Computed values

Task: estimate the SevenNet-0 (machine-learned potential) result for trigonal SnSi7C4Ge4 (P3m1).
Answer: energy of formation 0.2 eV per atom

Q: What does RPBE+D3 give for trigonal ordered AlSe0.25S0.75 (P-3m1) (P-3m1 site ordering, fraction of unlike pairs = 0%)?
A: The energy relative to the P3m1 order is -0.132 meV/atom.

Task: estimate the HSE06@PBE result for SnHg3Hf4O12 (Im-3).
Answer: theoretical smallest direct gap 3.966 eV

Q: What does HSE06 hybrid DFT give for cubic Ba2ZrTiO6 (Fm-3m) (under 7.5 GPa)?
A: The theoretical band gap is 3.9 eV.
As measured, Ba2ZrTiO6 (alloy, Pm-3m) at ambient pressure has a band gap of 3.3 eV (diffuse reflectance).

Task: estimate the DFT (PBE) result for tetragonal BaNiSnTe4 (I-4) ((001) biaxial strain, ε∥ = +1.5%, ε⊥ = 0).
Answer: density of states within about 0.2 eV of the Fermi level 0.430 states/eV per atom, energy relative to the unstrained cell 2.335 meV/atom and mean in-plane stress, positive in tension 0.785 GPa

Task: estimate the PET-OMat-S (machine-learned potential) result for rhombohedral YAl4N5 (R-3m).
Answer: energy of formation -1.2 eV per atom

Task: estimate the DFT (PBE) result for Rb4SnO4 (P-1) (+3% uniaxial strain along [100], other dimensions held).
Answer: energy relative to the unstrained cell 2.437 meV/atom and uniaxial stress, positive in tension 1.167 GPa

Task: estimate the DFT (PBE) result for cubic AuCu2In (F-43m) (at the lattice parameters of AuCu2Ti).
Answer: mean distance to the nearest neighbour 2.671 Å and mean distance from the In site to its 8 nearest neighbours 2.671 Å

Q: What does DFT (PBEsol) give for Ba2Bi2O2Se3 (C2/m) (-0.75% uniaxial strain along [010])?
A: The lattice constant a is 13.98 Å, the lattice constant b is 4.138 Å, the lattice constant c is 9.771 Å, the density is 6.811 g/cm³, the mean distance to the nearest neighbour is 2.486 Å and the shortest distance from Ba to its first shell of neighbours is 2.592 Å.

Q: What does DFT (PBEsol) give for cubic SnS2 (Fm-3m)?
A: The volume is 22 Å³ per atom.

Task: estimate the DFT (PBE) result for orthorhombic WMo2 (Fmmm) ((001) plane strained biaxially by +1.5%).
Answer: lattice constant a 3.217 Å, lattice constant b 4.549 Å, lattice constant c 13.29 Å, density 12.83 g/cm³, mean distance to the nearest neighbour 2.735 Å and shortest distance from W to its first shell of neighbours 2.739 Å

Task: estimate the r2SCAN meta-GGA result for rhombohedral ordered AlP0.5Sb0.5 (R3m) (under 8 GPa) (remark: without LO-TO splitting).
Answer: top optical phonon 472 cm⁻¹

Task: estimate the PET-OMAD-S (machine-learned potential) result for tetragonal TaGeSi (I4mm) ((001) plane strained biaxially by +0.75%).
Answer: volume 15 Å³ per atom

Task: estimate the DFT (PBE) result for tetragonal BaHfFe2Si2 (P4mm) ((100) plane strained biaxially by -1.6%).
Answer: volume 20 Å³ per atom

Task: estimate the DFT (PBEsol) result for Ti2SiGe (Pmmm) (-2% uniaxial strain along [001]).
Answer: longest distance from Ge to its first shell of neighbours 2.854 Å and mean transverse strain 0.618 %

Task: estimate the DFT (PBE) result for orthorhombic In2GaP3 (Imm2).
Answer: theoretical band gap 1.0 eV

Q: What does DFT (PBE) give for monoclinic AgCu4As3S4 (Pm) ((001) plane strained biaxially by +1.5%)?
A: The density of states within about 0.4 eV of the Fermi level is 0.334 states/eV per atom, the energy relative to the unstrained cell is 2.374 meV/atom and the mean in-plane stress, positive in tension is 1.264 GPa.

Task: estimate the DFT (PBE) result for Ga7AlP3As5 (Cm) (-1.5% uniaxial strain along [001]).
Answer: longest distance from As to its first shell of neighbours 2.488 Å and mean transverse strain 0.335 %

Q: What does PBE+D3(BJ) give for Sb2STe2 (R3m) (+1.5% biaxial strain in the (0001) plane)?
A: The lattice constant a is 4.207 Å, the lattice constant c is 28.19 Å, the density is 6.119 g/cm³, the mean distance to the nearest neighbour is 2.914 Å, the shortest distance from Sb to its first shell of neighbours is 2.748 Å and the longest distance from Sb to its first shell of neighbours is 3.199 Å.

Task: estimate the PET-OMat-S (machine-learned potential) result for orthorhombic TiNbC2 (Imma).
Answer: energy relative to the R-3m order 3.171 meV/atom

Q: What does DFT (PBEsol) give for Co3Ti2Si4 (P-3m1) (on the lattice of Co3V2Si4)?
A: The mean distance to the nearest neighbour is 2.286 Å and the mean distance from the Ti site to its 10 nearest neighbours is 2.624 Å.

Task: estimate the MACE-MPA-0 (machine-learned potential) result for Y2GeHfO7 (Cm).
Answer: volume 16 Å³ per atom

Task: estimate the DFT (PBEsol) result for cubic PbRuO3 (Pm-3m).
Answer: energy of formation -1.0 eV per atom

Q: What does PET-OMat-S (machine-learned potential) give for monoclinic Ta2NbVO10 (Pm) ((001) plane strained biaxially by -2.4%)?
A: The energy relative to the unstrained cell is 12.12 meV/atom and the mean in-plane stress, positive in tension is -6.391 GPa.